Computed values

We ran DFT (LDA) on SrCaZnN2 (Cmcm, no. 63) and found that its volume is 16.6 Å³/atom.
We ran PET-MAD-S 1.6+D3(BJ) (machine-learned potential) on half-Heusler LiZnAs (F-43m) and found that its volume is 16.7 Å³/atom.
In the lab, RuO2 (P42/mnm) at ambient pressure shows a volume of 10.46 Å³/atom (diffraction). When RuO2 (P42/mnm) (at 1.5 GPa) is calculated with GFN1-xTB (tight binding), the volume is 10.5 Å³/atom.
In experiments on unstrained BN (cubic, F-43m), the bulk modulus is 370 GPa. We ran DFT-PBEsol on BN (F-43m) (-1% biaxial strain in the (111) plane) and found that its bulk modulus is 412 GPa.
Measurements on HfN (fcc, Fm-3m) at ambient pressure find a resistivity of 33 μΩ cm. We ran DFT-PBEsol on rock salt HfN (at 10 GPa) and found that its phonon-limited resistivity at 300 K is 9.7 μΩ cm.
When TaRuNiAl (P4mm, no. 99) is calculated with DFT (r2SCAN), the formation energy is -0.48 eV/atom.
We ran hybrid DFT (HSE06) on ScAlN2 (P3m1) (on the lattice of ScGaN2) and found that its calculated band gap is 4.40 eV.
When ZnSiN2 (R3m) is calculated with PBE+D3(BJ) (remark: doubtful), the static dielectric constant is 10.8.
We ran DFT-PBEsol on CaGaSiH (P3m1) and found that its bulk modulus is 59 GPa.
When WMoN (I41md, no. 109) is calculated with DFT (r2SCAN), the volume is 12.0 Å³/atom.
When MgSiO3 (R-3c, no. 167) is calculated with DFT-PBE, the hole mass (harmonic mean over directions) is 2.764 m_e.
We ran DFT-PBEsol on Ta3Ni (Pm-3m, no. 221) (remark: doubtful: the cell is unstable against strain in DFT) and found that its elastic constant C11 is 143.2 GPa, its elastic constant C12 is 239.8 GPa and its elastic constant C44 is 59.44 GPa.
When CuRu3 (P-6m2, no. 187) is calculated with MACE-MPA-0 (machine-learned potential) (remark: without LO-TO splitting), the highest zone-center phonon frequency is 210 cm-1.
We ran GFN1-xTB (tight binding) on ordered CuI0.25Cl0.75 (P-43m, no. 215) and found that its mean electron effective mass is 0.34 m_e.
Experimentally, CdSe (F-43m) has an electron mass of 0.119 m_e (film, doped, 10.5 nm, 4.2 K, cyclotron resonance). When zinc blende CdSe (F-43m, no. 216) (-1% biaxial strain in the (001) plane) is calculated with GLLB-SC, the mean electron effective mass is 0.10 m_e.
We ran PET-OMAD-S (machine-learned potential) on PbSnSeTe (R3m, no. 160) and found that its bulk modulus is 45 GPa.
We ran DFT-PBEsol on MgZn2O3 (I4/mmm, no. 139) (-0.75% uniaxial strain along [001]) (remark: without LO-TO splitting) and found that its highest zone-center phonon frequency is 522 cm-1.
We ran DFT-PBEsol on BAl3As4 (R3m) (remark: without LO-TO splitting) and found that its highest zone-center phonon frequency is 625 cm-1.
We ran DFT-PBEsol on LuRu2Sn (Fm-3m, no. 225) and found that its elastic constant C44 is 82.05 GPa, its Poisson's ratio (Hill average) is 0.312, its longitudinal speed of sound in a polycrystal is 4.758 km/s, its transverse speed of sound in a polycrystal is 2.486 km/s and its elastic Debye temperature is 323.0 K.
In experiments on ZnS (P63mc) at ambient pressure, the shear modulus is 33.3 GPa (single crystal), the Young's modulus is 87.3 GPa (single crystal), the C11 is 122 GPa (single crystal, ultrasonic), the C12 is 59 GPa (single crystal, ultrasonic), the C13 is 50.9 GPa and the C33 is 140 GPa (single crystal, ultrasonic). We ran PET-OMAD-S (machine-learned potential) on wurtzite ZnS (P63mc) (at 7.5 GPa) and found that its shear modulus (Hill average) is 32.98 GPa, its Young's modulus (Hill average) is 89.91 GPa, its elastic constant C11 is 156.3 GPa, its elastic constant C12 is 93.01 GPa, its elastic constant C13 is 75.21 GPa and its elastic constant C33 is 185.9 GPa.
In the lab, BaSnO3 (cubic perovskite, Pm-3m) shows a highest zone-centre phonon of 723 cm⁻¹ (single crystal, LO3 mode, flux-grown, far-IR spectroscopy). We ran DFT-PBEsol on cubic BaSnO3 (Pm-3m) (at 10 GPa) (remark: without LO-TO splitting) and found that its highest zone-center phonon frequency is 697 cm-1.
We ran DFT-PBEsol on IrHg2 (P4/mmm, no. 123) and found that its volume is 21.1 Å³/atom.
When AlB2-type VB2 (P6/mmm, no. 191) is calculated with DFT (r2SCAN), the density of states within about 0.2 eV of the Fermi level is 0.372 states/eV per atom, the mean Fermi velocity is 5.199 10⁵ m/s, the Drude plasma energy (mean over directions) is 6.224 eV, the Drude plasma energy (in the basal plane) is 5.869 eV, the Drude plasma energy (along c) is 6.879 eV and the resistivity times mean free path, ρλ (mean over directions) is 7.204 10⁻¹⁶ Ω m².
We ran DFT-PBEsol on TaNbC (P3m1, no. 156) (remark: without LO-TO splitting) and found that its highest zone-center phonon frequency is 650 cm-1.